Calculated properties

Within DFT-PBEsol, α-InI3O9 is found to have a calculated minimum direct energy gap of 2.821 eV.
layered hexagonal AlN (+2.4% [0001] uniaxial strain, lateral dimensions fixed) was studied in DFT-PBE, where its calculated minimum direct energy gap equals 3.023 eV. In experiments on AlN (F-43m), the smallest direct gap is 5.93 eV (film, spectroscopic ellipsometry).
Within BLYP, LaTaO4 in P2/c, #13 is found to have a calculated minimum direct energy gap of 4.274 eV.
MgPbZn3S5 in R3m (on the lattice of MgCdZn3S5) was studied in DFT (LDA), where its calculated minimum direct energy gap equals 1.318 eV.
Within DFT-r2SCAN, rhombohedral KIO3 in R3m (started as R3m) (remark: doubtful) is found to have a calculated minimum direct energy gap of 2.877 eV. Measurements on KIO3 (P1) find an optical gap of 4.02 eV (single crystal, 298 K, optical absorption edge).
Within HSE06@PBE, InGa2Al3As6 in Cm (-1.5% biaxial strain in the (001) plane) is found to have a calculated minimum direct energy gap of 1.410 eV.
GeSi5 in Imm2, #44 (+2% uniaxial deformation along [001]) was studied in GW (G0W0 from PBE), where its calculated minimum direct energy gap equals 1.618 eV.
CaF2 in Fm-3m (-1% biaxial strain in the (001) plane) was studied in HSE06@PBE, where its calculated minimum direct energy gap equals 9.537 eV. In experiments on unstrained CaF2 (Fm-3m), the smallest direct gap is 12.1 eV (far-UV reflectance).
Within rSCAN, Ga2AlPAs2 in Imm2, #44 is found to have a calculated minimum direct energy gap of 1.520 eV.
Ga4Al2P3As3 in Cm (+3% uniaxial strain along [010]) was studied in HSE06@PBE, where its calculated minimum direct energy gap equals 1.430 eV.
Within DFT-HSE06, a 2D form of InOCl is found to have a calculated minimum direct energy gap of 4.520 eV.
Within HSEsol, Ga2O3 in R-3 is found to have a calculated minimum direct energy gap of 4.673 eV. In experiments on Ga2O3 (β, monoclinic, C2/m), the smallest direct gap is 4.76 eV.
Within PBE0, rock-salt PbTe in Fm-3m, #225 (+2.4% [001] uniaxial strain, lateral dimensions fixed) is found to have a calculated minimum direct energy gap of 1.725 eV. In the lab, unstrained PbTe (rocksalt, Fm-3m) shows a smallest direct gap of 0.32 eV (300 K, direct).
Within DFT-HSE06, ZnGa6SiN8 in Pm, #6 (lattice fixed to that of ZnIn6SiN8) (remark: doubtful: the step to a band edge, which was taken from another method's bands, may not hold here) is found to have a calculated minimum direct energy gap of 1.510 eV.
InGa3Se4 in P3m1 (+1.5% uniaxial strain along [11-20]) was studied in GW (G0W0 from PBE), where its calculated minimum direct energy gap equals 1.151 eV.
ScAlN2 in C2/m, #12 was studied in PW91, where its calculated minimum direct energy gap equals 2.449 eV.